When Cd₆S₂SeTe₃ (Cm) is calculated with PET-MAD-S 1.6 (machine-learned potential) (remark: without LO-TO splitting), the ω_max(Γ) is 264 cm⁻¹.

We ran PBE on spinel magnesium gallate (Fd-3m) (under biaxial strain of -1% in the (001) plane) and found that its CBM effective mass is 0.27 m_e.

When HfTiNbN₃ (P3m1) ((0001) plane strained biaxially by -2.4%, remaining dimensions unchanged) is calculated with PBE (remark: doubtful), the longest N–X distance (X = first-shell neighbor) is 2.204 Å.

We ran SevenNet-0 (machine-learned potential) on LiAg₂F₆ (P321) and found that its mean atomic volume is 14.2 Å3/atom.

We ran HSE06 on Ga3PAs2 (I-4m2) and found that its theoretical energy band gap is 1.49 eV.

We ran HSE06@PBE on Li₃AsTe₄ (I-42m) (constrained to the Li₃PTe₄ lattice) and found that its theoretical smallest direct gap is 1.363 eV.

When Si₄GeSn₃ (P2) is calculated with PET-MAD-S 1.6 (machine-learned potential), the Debye temperature from elastic wave velocities is 316.2 K.

When GeSi₇ (C2/m) is calculated with HSE06@PBE, the theoretical smallest direct gap is 1.188 eV.

We ran PBE on FePtPdNi (Pmmm) (+3% biaxial strain in the (001) plane) and found that its longest Pd–X distance (X = first-shell neighbor) is 2.738 Å and its out-of-plane strain normal to (001) is -3.465 %.

We ran rigid-ion Morse (force field) on ZrTiO4 (I-4m2) (-3% biaxial strain in the (001) plane, other dimensions held) (remark: without LO-TO splitting) and found that its ω_max(Γ) is 1094 cm⁻¹. Measurements on unstrained ZrTiO4 (zirconium titanate, Zr/Ti disordered, Pbcn) find a highest zone-centre phonon of 790 cm⁻¹ (powder, Raman spectroscopy).

When InGa₅S₆ (Cm) is calculated with PET-MAD-S 1.6+D3(BJ) (machine-learned potential), the Hill shear modulus is 21.12 GPa, the polycrystalline Young's modulus (Hill) is 53.34 GPa and the ν_VRH is 0.263.

When HfZrN (Pmn21) is calculated with r2SCAN (remark: doubtful: it includes the strain energy of another functional's geometry), the formation energy is -1.42 eV per atom.

When iron platinum (FePt) (R-3m) (AFM stacking of FM (11-20) layers) is calculated with PBEsol, the calculated density is 15.48 g/cm^3 and the avg. NN distance r_NN is 2.616 Å. Measurements on FePt (P4/mmm) find a density of 15.5 g/cm³ (equiatomic permanent-magnet alloy).

We ran PW91 on cubic calcium titanate (Pm-3m) and found that its K_0 is 186 GPa. As measured, CaTiO3 (orthorhombic perovskite, Pnma) has a bulk modulus of 181 GPa (300 K, high-pressure XRD equation of state).

When TiSi₂C₃ (P3m1) (under biaxial strain of -2.25% in the (0001) plane) is calculated with PBEsol, the CBM effective mass is 0.64 m_e.

We ran PBEsol on TiInP₂ (P4/mmm) and found that its electronic density of states near the Fermi level (within about 0.2 eV) is 0.521 states/eV per atom and its Fermi-surface average of v_F is 5.223 10⁵ m/s.